cadmium scandium oxide CdSc3O (space group Pm-3m, No. 221); PBEsol; D(E) averaged from about 0.2 eV below to about 0.2 eV above EF: 0.442 states/eV per atom; shear modulus (VRH average): 77.99 GPa; Hill-averaged Young's modulus: 188.2 GPa; C11: 205.3 GPa; C12: 57.78 GPa; C44: 80.96 GPa
α-SnSe (space group Pnma), +2.25% shear strain between [010] and [100]; r2SCANh (remark: doubtful: the cell may not be fully relaxed); theoretical E_gap: 1.26 eV; vs experiment: unstrained SnSe (layered orthorhombic, Pnma): band gap 0.86 eV (298 K)
In2Te (space group Cmcm), -1% biaxial strain in the (100) plane; PBEsol (remark: without LO-TO splitting); highest phonon wavenumber at q = 0 (without LO–TO splitting): 113 cm^-1
Ru2RhNiAl4 (space group Pmm2), -1% uniaxial strain along [100]; r2SCAN+SOC; mean atomic volume: 12.8 Å^3/atom
Al3N2As (space group I-4m2); HISS (remark: without LO-TO splitting); highest phonon wavenumber at q = 0 (without LO–TO splitting): 681 cm^-1
cadmium mercury beryllium selenide Cd2HgBe2Se5 (space group R3m, No. 160); r²SCAN (remark: without LO-TO splitting); highest phonon wavenumber at q = 0 (without LO–TO splitting): 543 cm^-1
Mo4ZnSiC2 (space group P-6m2, No. 187); PBEsol; mean atomic volume: 12.8 Å^3/atom
palladium; PBEsol; mean atomic volume: 14.6 Å^3/atom; vs experiment: volume 14.75 Å³/atom (diffraction)
MgPb4Se2S3 (space group Imm2, No. 44); PET-MAD-S 1.6 (machine-learned potential); mean atomic volume: 26.2 Å^3/atom
Ti-Nb-W-Al compound TiNbWAl (space group P4mm, No. 99); vdW-DF3-opt2; formation energy from the elements: -0.23 eV/atom
Cu2VTeS3 (space group Cm, No. 8), (001) in-plane biaxial strain of +1.5%, no out-of-plane cell relaxation; r2SCAN+D3(BJ); average nearest-neighbor distance: 2.247 Å; minimum first-shell distance around Te: 2.545 Å; longest Te bond length in the first coordination shell: 2.562 Å
TiPdAu (space group I4mm); MACE-MPA-0 (machine-learned potential); formation energy from the elements: -0.60 eV/atom
CoPt3O6 (space group Cmmm), at 8 GPa; LDA+U (remark: not the ground state); magnetization M: 0.30 μ_B/atom
Ru-Rh-Pd compound RuRh2Pd (space group P4/mmm, No. 123); HSE06; theoretical E_gap: 0.00 eV
Ga5P2As2Sb (space group Imm2, No. 44); r²SCAN; ρ_calc: 4.968 g/cc; average nearest-neighbor distance: 2.414 Å; a: 4.018 Å; unit-cell edge length b: 20.10 Å; c: 5.646 Å; mean distance between the gallium site and the 4 closest atoms: 2.459 Å
PbSn2SSe2 (space group P-3m1, No. 164); HSE06; theoretical E_gap: 0.00 eV
CoPt2Ni (space group P4/mmm); PBEsol; mean atomic volume: 12.9 Å^3/atom
barium zinc titanium selenide BaZnTiSe4 (space group P4/nbm, No. 125); PBEsol; compression modulus: 30 GPa
TaMoAs2 (space group Imm2), -2% biaxial strain in the (100) plane; r²SCAN; a: 3.434 Å; unit-cell edge length b: 3.360 Å; c: 11.35 Å; ρ_calc: 10.82 g/cc; average nearest-neighbor distance: 2.565 Å; minimum first-shell distance around As: 2.559 Å
K4Pd2S3O3 (space group Cm); BLYP (remark: doubtful: it includes the strain energy of another functional's geometry); mixing enthalpy with respect to C2/m K2PdO3 and C2/m K2PdS3: 68.62 meV/atom
beta-disodium disulfide, (0001) in-plane biaxial strain of +3%, no out-of-plane cell relaxation; PBEsol; average nearest-neighbor distance: 2.547 Å; minimum first-shell distance around S: 2.159 Å; longest S bond length in the first coordination shell: 2.159 Å
V4CN3 (space group Pmm2, No. 25); PBEsol; compression modulus: 346 GPa
Pt-Co-Al compound PtCo3Al4 (space group P4/mmm, No. 123); LDA; D(E) averaged from about 0.2 eV below to about 0.2 eV above EF: 0.324 states/eV per atom
cubic antiperovskite Ca3GeO (space group Pm-3m, No. 221); SOGGA; min. optical phonon freq. at Γ (imag. as negative): 110.9 cm^-1
HP1-silicon(IV) sulfide; rVV10; mean atomic volume: 23.1 Å^3/atom; vs experiment: SiS2 (I-42d): volume 21.34 Å³/atom (diffraction)
BaCa (space group Pmmn); HSE06; D(E) averaged from about 0.2 eV below to about 0.2 eV above EF: 0.938 states/eV per atom; mean Fermi velocity ⟨vF⟩: 2.552 10⁵ m/s
potassium magnesium antimonide KMg4Sb3 (space group R-3m, No. 166); HSE06; mean atomic volume: 30.6 Å^3/atom
Li-Au-Zn compound Li3Au4Zn (space group P4/mmm, No. 123); PET-MAD-S 1.6 (machine-learned potential); C11: 66.85 GPa; C12: 72.64 GPa; C13: 65.84 GPa; C33: 105.0 GPa; C44: 35.16 GPa
Cu-Al compound Cu3Al (space group I4/mmm, No. 139); PBEsol; min. optical phonon freq. at Γ (imag. as negative): 153.0 cm^-1
Hf2Zr4B3C (space group C2, No. 5); r²SCAN; mean atomic volume: 16.6 Å^3/atom
gold chromium oxide Au2CrO2 (space group P-3m1, No. 164), under biaxial strain of +0.5% in the (0001) plane; r²SCAN; mean atomic volume: 13.2 Å^3/atom
WV2C2Si (space group P63/mmc, No. 194); PET-OMat-S (machine-learned potential); min. optical phonon freq. at Γ (imag. as negative): 59.19 cm^-1